Simulation summary

* Cd2BaP2 (P-3m1, trigonal), neutral P vacancy, periodic cell with 30 atoms: PBE0 computed largest eigenvalue gap in the neighborhood of the Fermi level 0.979 eV, computed HOMO-LUMO gap 0.074 eV, total magnetization of the cell 0.991 μB, highest spin magnetic moment among all atomic sites 0.052 μB [measured: undoped Cd2BaP2 (P-3m1): band gap = 1.46 eV (powder, photoluminescence)]